Computed values

Within r2SCAN meta-GGA, neutral V(Hf) in hafnium titanium nitride HfTi2N3 in P-3m1, No. 164 (24-atom cell) is found to have a mean outward shift of the defect site's first shell of neighbours of 0.081 Å and a largest shift of a host atom of 0.107 Å.
Within DFT-LDA, a sheet of InSbSTe2 in R3m (2 layers) (remark: doubtful) is found to have an electron affinity of 5.48 eV.
Experimentally, KI (Fm-3m) has an electron affinity of 1.1 eV. The (001) surface of KI in Fm-3m (14.0 Å film) was studied in DFT (PBE), where its electron affinity equals 1.83 eV.
Within LAK, neutral V(Mg) (next to 3 In and 9 Mg) in Mg-In compound Mg5In in P-62m, No. 189 (36-atom cell) is found to have a density of states within about 0.4 eV of the Fermi level of 0.347 states/eV per atom.
The (11-20) surface of WSiC2 in P3m1 (4.6 Å film) was studied in DFT (PBEsol), where its electron affinity equals 4.69 eV.
Within MACE-MPA-0+D3(BJ) (machine-learned potential), ordered Al0.25In0.75N in P63mc, No. 186 is found to have a volume of 14.2 Å³ per atom.
SnSiGeO6 in P1, No. 1 was studied in SevenNet-0 (machine-learned potential), where its transverse speed of sound in a polycrystal equals 2.292 km/s and its elastic Debye temperature equals 304.2 K.
Experimentally, KTaO3 (Pm-3m) has a volume of 12.69 Å³/atom (298 K, diffraction). perovskite potassium tantalum oxide was studied in DFT (PBEsol), where its volume equals 12.7 Å³ per atom.
Within DFT-LDA, neutral Ti(Mo) in lanthanum titanium molybdenum nitride La2TiMoN4 in P-6m2, No. 187 (32-atom cell) is found to have a density of states within about 0.4 eV of the Fermi level of 0.238 states/eV per atom.
Within DFT (PBEsol), the (11-20) surface of InAlAsSb in P3m1 (6.5 Å film) is found to have an electron affinity of 4.41 eV.
A (11-20) slab of ditantalum carbide in R-3m, No. 166 (6.2 Å film) was studied in DFT (PBE), where its work function equals 3.43 eV.
A (11-20) slab of Au-Cu compound AuCu2 in P-3m1, No. 164 (4.1 Å film) was studied in DFT-LDA, where its calculated band gap equals 0.00 eV.
F substituting for O (next to 3 Cd and 3 Zn) in MgCdZnO3 in P3m1 (1 in 12) was studied in SevenNet-0 (machine-learned potential), where its substitution energy equals -0.30 eV.
A (010) slab of indium gallium aluminum phosphide InGa2AlP4 in Cm, No. 8 (4.0 Å film) was studied in DFT (PBE), where its electron affinity equals 3.67 eV.
The (100) surface of Ni2MnGa in I4/mmm (5.6 Å film) was studied in DFT (PBEsol), where its density of states within about 0.2 eV of the Fermi level equals 0.678 states/eV per atom, its spin polarisation near the Fermi level equals -30.41 % and its largest spin moment on one atom equals 3.660 μB.
Within DFT (PBE), ordered In0.75Al0.25Te in Cmcm, No. 63 (remark: doubtful: the gap is so narrow that the bands may be inverted) is found to have a mean electron effective mass of 0.56 electron masses.
Experimentally, bulk GaAs (zincblende, F-43m) has a band gap of 1.43 eV. Within vdW-DF-C09, a (110) slab of gallium(III) arsenide (4.0 Å film) is found to have a calculated band gap of 1.57 eV.
A (110) film of BSb (about 8 Å thick, with P for the outermost Sb) was studied in DFT-LDA, where its ionization potential equals 5.20 eV.
Within PET-OMAD-S (machine-learned potential), Zn6SeSTe4 in C222, No. 21 is found to have a volume of 25.5 Å³ per atom.
Zn(Al) (site 1 of 3) in aluminium oxide in R-3, No. 148 (1 in 16) was studied in revTPSS, where its net spin moment of the cell equals 1 μB and its largest spin moment on one atom equals 0.142 μB.
A (110) slab of calcium acetylide-I (10.8 Å film) was studied in DFT (PBEsol), where its surface energy equals 0.43 J/m².
Within r2SCAN+rVV10, a 2D sheet of indium gallium telluride InGa5Te6 in Cm, No. 8 (1 layer) is found to have an electron affinity of 3.74 eV.
ordered W0.5Mo0.5 in Cmmm, No. 65 was studied in DFT (PBE), where its density of states within about 0.2 eV of the Fermi level equals 0.542 states/eV per atom.
Within r2SCAN meta-GGA, Br(Se) in PdSbSe in P213, No. 198 (1 in 8) is found to have a density of states within about 0.4 eV of the Fermi level of 0.349 states/eV per atom.